BaSrZr<sub>2</sub>O<sub>6</sub> [Amm2], +4.5% shear strain between [010] and [001] by DFT-PBEsol (remark: doubtful) => orientationally averaged effective hole mass (harmonic average) 1.772 m_0
Si<sub>4</sub>GeSn<sub>3</sub> [Cm] by DFT (LDA) => softest optical mode frequency at q = 0 (negative if unstable) 33.49 cm^-1
W3MoS2Te6 [Pm], +2% biaxial strain in the (001) plane by PBE+D3(BJ) => density of states within about 0.4 eV of the Fermi energy 0.332 states/eV per atom, strain energy 8.860 meV per atom, direction-averaged in-plane stress σ<sub>ip</sub> (positive for tension) 3.129 GPa
Sn<sub>2</sub>Mo<sub>2</sub>S<sub>7</sub>Se [P3m1], +1.5% uniaxial strain along [11-20] by PBE+D3(BJ) => mean transverse normal strain -0.372 %
Ag<sub>3</sub>NbO<sub>4</sub> [C2/c] by DFT-PBE => atomic volume 16.3 Å³ per atom
LiLa<sub>4</sub>CuO<sub>8</sub> [Cmmm] by vdW-DF-cx => E<sub>form</sub> -3.03 eV atom⁻¹
SrIrCd<sub>4</sub> [Pmma], +3% biaxial strain in the (001) plane, other dimensions held by DFT-PBEsol => ⟨d<sub>NN</sub>⟩ 2.814 Å, shortest Cd nearest-neighbour distance 2.664 Å, longest Cd bond length in the first coordination shell 3.643 Å
Mn3Co3Pt2 [P4mm], +1% biaxial strain in the (001) plane by rVV10 (remark: not the ground state) => net spin moment 2.00 μB per atom
In<sub>6</sub>N<sub>5</sub>P [Cm] by DFT (r2SCAN) => calculated E<sub>gap</sub> 0.00 eV
NbWMo2Si8 [I-4m2] by PET-OMAD-S (machine-learned potential) => bulk modulus B<sub>0</sub> 194 GPa
SiGe [Pmma], -3% biaxial strain in the (010) plane by DFT-PBEsol (remark: without LO-TO splitting) => ω<sub>max</sub>(Γ) 510 cm^-1 [measured: Si0.5Ge0.5 (diamond-type random alloy, Fd-3m): highest zone-centre phonon 490 cm⁻¹ (film, 300 K, Raman scattering)]
berlinite-type GaPO<sub>4</sub>, -1.2% biaxial strain in the (0001) plane by DFT-PBE (remark: doubtful) => orientationally averaged effective hole mass (harmonic average) 8.297 m_0